First-principles data

crystal & space group & system & method & remark & result & experiment \\
\hline
lanthanum lutetium copper oxide (LaLuCu2O6) & R32 & - & r²SCAN & - & mass per unit volume 8.101 g cm⁻³; mean nearest-neighbour distance 2.018 Å; a 5.448 Å; length of lattice vector c 12.85 Å; average distance from La to its 9 nearest neighbors 2.603 Å; average distance from Lu to its 9 nearest neighbors 2.522 Å & - \\
Ca2YCu2 & P4/mbm & Mn substituting for Cu, 1 in 12 & PET-OMat-S (machine-learned potential) & - & substitution energy E_sub 1.29 eV & - \\
copper tungsten oxide (CuWO4) & P2_1/c & (001)-oriented surface, 10.5 Å film & N12 & not the ground state & ionization potential (IP) 6.88 eV & - \\
scandium zirconium aluminum carbide (Sc2ZrAlC) & P4/mmm & P-for-C substitution, 1 in 6 & r²SCAN & - & substitution energy E_sub 0.51 eV & - \\
scandium indium sulfide (Sc4InS2) & P2_1/m & Se-for-S substitution, 1 in 8 & HSE06 & - & electronic DOS in a window of about ±0.4 eV centered on the Fermi energy 0.483 states/eV per atom & - \\
Ca2Pd6Sb3 & P-62m & (10-10) surface, 6.6 Å film & PBEsol & - & E_surf 0.90 J/m² & - \\
Mo2SSe3 & Pmc2_1 & two-dimensional structure, 1 layer & rVV10 & doubtful & EA 4.32 eV & - \\
Ba2Zn7Al & P-4m2 & Au substituting for Zn (site 4 of 5), 14.3% Au & PBEsol & - & electronic DOS in a window of about ±0.4 eV centered on the Fermi energy 0.603 states/eV per atom & - \\
cesium nickel bromide (CsNiBr3) & P6_3/mmc & (11-20)-oriented surface, 7.4 Å film & PBEsol & - & EA 4.33 eV & - \\
intermetallic V3W & Fm-3m & neutral vanadium-site vacancy (next to 4 V and 4 W), 32-atom cell & r2SCAN+SOC & - & electronic DOS in a window of about ±0.4 eV centered on the Fermi energy 1.247 states/eV per atom & - \\
BeCdSe2 & Pmc21 & (010) surface, 7.0 Å film & HSE12s & - & EA 3.17 eV & - \\
Cs2ZrCl6 & Fm-3m & (110) surface, 14.6 Å film & HSE06 & - & calculated band gap 5.05 eV & Cs2ZrCl6 (Fm-3m): optical gap 4.77 eV (nanostructure, UV-visible absorption onset) \\
manganese gallium silicide (Mn2Ga2Si) & - & (0001) slab, about 10 Å thick (on the ordered crystal's own axes), with In for the outermost Ga & vdW-DF-cx & - & work function 4.50 eV & - \\
titanium silicide (Ti2Si) & P6_3/mmc & - & PBEsol & - & calculated band gap 0.00 eV & - \\
chalcopyrite MgGeAs2 & - & Ru-for-Ge substitution, 1 in 8 & PBEsol & - & substitution energy E_sub 1.35 eV & - \\
iron cobalt nitride (Fe6Co2N) & I4/mmm & (101)-oriented surface, 8.2 Å film & r²SCAN & - & E_surf 2.42 J/m² & - \\
vanadium molybdenum silicide (V2MoSi) & Ama2 & neutral Si-site vacancy, 32-atom cell, from the pure elements & HSE06 & doubtful: it includes the strain energy of another functional's geometry & formation enthalpy 5.93 eV & - \\
magnesium germanide (Mg2Ge) & P31m & Li-for-Mg substitution (4-fold site), 1 in 18 & LDA & doubtful: it includes the strain energy of another functional's geometry & substitution energy E_sub -0.24 eV & - \\
RuIr5 & P4/mmm & (110) surface, 7.6 Å film & r²SCAN & - & work function 5.51 eV & - \\
copper chromium selenide (Cu4CrSe4) & I-42m & neutral Cr-site vacancy, 36-atom cell, from the pure elements & r²SCAN & - & formation enthalpy 1.20 eV & - \\
intermetallic MgIrRhAl & F-43m & (110)-oriented surface, 10.7 Å film & optB88-vdW & doubtful & electronic DOS in a window of about ±0.2 eV centered on the Fermi energy 0.448 states/eV per atom & - \\
zinc sulfide (ZnS) & C222 & - & PET-MAD-S 1.6+D3(BJ) (machine-learned potential) & - & bulk modulus B 91 GPa & ZnS (sphalerite, F-43m): bulk modulus 77.1 GPa (298 K, adiabatic, from single-crystal constants) \\
intermetallic HfTiTaPd & P4mm & (110)-oriented surface, 11.4 Å film & PBEsol & - & E_surf 2.20 J/m² & - \\
magnesium carbide (Mg2C3) & C2/m & - & N12-SX & - & calculated minimum direct band gap 3.077 eV & - \\